Calculated properties

| formula | symmetry | case | measured | functional | remark | result |
|---|---|---|---|---|---|---|
| CaO2Sr | P4/mmm, tetragonal | - | - | GGA-PBEsol | - | max. Γ phonon freq. (computed cell) 378.5 cm^-1 |
| Cd3HgO4 | C2/m | - | - | r²SCAN | doubtful: it includes the strain energy of another functional's geometry | formation energy -0.99 eV per atom |
| hcp Ag | P63/mmc | -2.4% biaxial strain in the (0001) plane | - | PBE+D3(BJ) | - | mean density of states in a window of roughly ±0.2 eV centred on EF 0.281 states/eV per atom; average band velocity magnitude at EF 13.52 10⁵ m/s; mean in-plane stress (negative in compression) -5.853 GPa |
| NbO5W | Amm2, orthorhombic | - | - | GGA-PBEsol | - | mean atomic volume 13.4 Å^3/atom |
| AsIn2P | P3m1, trigonal | +3% biaxial strain in the (0001) plane | - | r²SCAN | - | mean atomic volume 28.3 Å^3/atom |
| rutile SnO2 | P42/mnm | - | band gap = 3.7 eV (n-type) | HSE06@PBE | - | calculated electronic band gap 2.72 eV |
| CN7Ti4V4 | Amm2, orthorhombic | - | - | BLYP | doubtful: it includes the strain energy of another functional's geometry | formation energy -1.19 eV per atom |
| CoNiPt2Si4 | Pm, monoclinic | -2% biaxial strain in the (010) plane | - | r²SCAN | - | mean atomic volume 13.2 Å^3/atom |
| C6Cr2Ta3W | P3, trigonal | - | - | GGA-PBEsol | - | mean density of states in a window of roughly ±0.4 eV centred on EF 0.422 states/eV per atom |
| Ge2Hg3MgSe8 | C2, monoclinic | +1.6% biaxial strain in the (001) plane | - | GGA-PBE | - | d_max from Mg to its first coordination shell 2.638 angstrom; relative change in the (001) interplanar spacing -0.635 % |
| GeMgS6Y2 | P-6m2, hexagonal | - | - | PET-MAD-S 1.6 (machine-learned potential) | - | elastic constant C44 17.35 GPa |
| Ge2HfO8Zr | P2, monoclinic | on the lattice of HfZrTi2O8 | - | GGA-PBE | doubtful | directionally averaged hole effective mass (harmonic mean) 3.089 m_e |
| B4CoFe3 | Pm, monoclinic | - | - | r²SCAN | - | formation energy -0.23 eV per atom |
| VPt2Si3 | Pmc21 | +2.4% biaxial strain in the (001) plane | - | r²SCAN | - | mean atomic volume 14.8 Å^3/atom |
| 15R-SiC | R3m | -0.5% biaxial strain in the (0001) plane | unstrained SiC (15R, R3m): band gap = 3.0 eV (indirect) | GGA-PBEsol | - | calculated electronic band gap 1.82 eV |
| B6Co21Fe2 | Fm-3m, cubic | - | - | MACE-MPA-0 (machine-learned potential) | - | polycrystalline P-wave velocity 6.724 km s⁻¹; S-wave velocity of the polycrystalline material 3.650 km s⁻¹; elastic-constant Debye temperature TD 566.4 K |
| cubic BaF2 | - | -2% biaxial strain in the (110) plane | unstrained BaF2 (Fm-3m): volume = 19.86 Å³/atom (diffraction) | PW91 | - | mean atomic volume 19.9 Å^3/atom |
| Al2BaHfO6 | Imm2, orthorhombic | - | - | SevenNet-0 (machine-learned potential) | - | formation energy -2.97 eV per atom |
| MoS2Se6W3 | - | free-standing 2D crystal, +1% biaxial strain in its plane | - | r2SCAN+rVV10 | - | directionally averaged hole effective mass (harmonic mean) 0.456 m_e; E_strain 3.005 meV atom⁻¹; average in-plane stress (tensile positive) 1.581 N/m |
| Pt2CuAl2 | P3m1 | on the lattice of Ni2CuAl2 | - | GGA-PBEsol | - | calculated electronic band gap 0.00 eV |
| C2SiTa2Zr | P-3m1, trigonal | - | - | GGA-PBE | doubtful: it includes the strain energy of another functional's geometry | formation energy -0.60 eV per atom |
| Cu3N | Pm-3m, cubic | -3.6% uniaxial strain along [001] | unstrained Cu3N (Pm-3m): volume = 13.87 Å³/atom (diffraction) | PET-MAD-S 1.6 (machine-learned potential) | - | mean atomic volume 13.1 Å^3/atom |
| MgZnSe2 | R3m | - | - | PET-MAD-S 1.6 (machine-learned potential) | - | compression modulus 53 GPa |
| BaCu4Eu2Si16 | I4/mmm, tetragonal | - | - | PBE+U | - | mean atomic volume 18.0 Å^3/atom |